Task: estimate the revPBE0 result for Hg2Zn3Se2S2Te in Pm.
Answer: calculated energy band gap 1.36 eV

Task: estimate the r2SCAN result for the (11-20) surface of Pt2NiCu5 in R3m (5.3 Å film).
Answer: surface formation energy 1.92 J m-2

Task: estimate the r2SCAN result for N at the C position (N_C) (site 4 of 8) in TiSi7C8 in P3m1 (4.17% N).
Answer: calculated gap between the highest occupied and lowest unoccupied levels 0.000 eV

Q: What does LDA give for a neutral Te-site vacancy (V_Te) in AlCuSeTe in I212121 (32-atom cell, from the pure elements) (remark: doubtful: it includes the strain energy of another functional's geometry)?
A: The defect formation enthalpy ΔHf is 3.10 eV.

Q: What does PBEsol give for Al2PtNi5 in I4/mmm?
A: The formation enthalpy is -0.50 eV/atom.

Q: What does LDA give for Ti at the Sb position (Ti_Sb) in a sheet of SbBO3 (1 in 6) (remark: doubtful)?
A: The ionization potential is 3.76 eV.

Q: What does optB88-vdW give for Al7Cd2GeAs8S2 in Cm (far pair) (remark: doubtful)?
A: The net spin magnetic moment per cell is 0.006 Bohr magnetons.

Q: What does r2SCAN give for Zn at the Al position (Zn_Al) in ordered In0.75Al0.25As0.5Sb0.5 in C2 (1 in 5)?
A: The cell parameter a is 8.770 Å, the length of lattice vector b is 12.44 Å, the unit-cell parameter c is 6.208 Å, the mean distance between the dopant and its 4 nearest neighbours is 2.554 Å and the volumetric strain based on volume per atom is -0.245 %.

Task: estimate the LDA result for Ge at the Bi position (Ge_Bi) (site 2 of 2) in bismuth orthotantalate in P-1 (1 in 4) (remark: doubtful).
Answer: calculated largest Eg near the Fermi energy 1.313 eV
Measurements on undoped BiTaO4 (P-1) find a band gap of 3.06 eV (powder, UV-vis diffuse reflectance).

Task: estimate the HSE06 result for a neutral C-site vacancy (V_C) (site 3 of 3) in Zr8C3N5 in Cm (48-atom cell, from the pure elements) (remark: doubtful: it includes the strain energy of another functional's geometry).
Answer: defect formation enthalpy ΔHf 1.52 eV

Q: What does PBEsol give for Au3Lu(100) in Pmmn (7.4 Å film) (remark: doubtful)?
A: The electronic density of states near the Fermi level (within about 0.2 eV) is 0.367 states/eV per atom.

Task: estimate the HISS result for CuLi3Cl4(11-20) in R3m (9.5 Å film).
Answer: calculated energy band gap 4.83 eV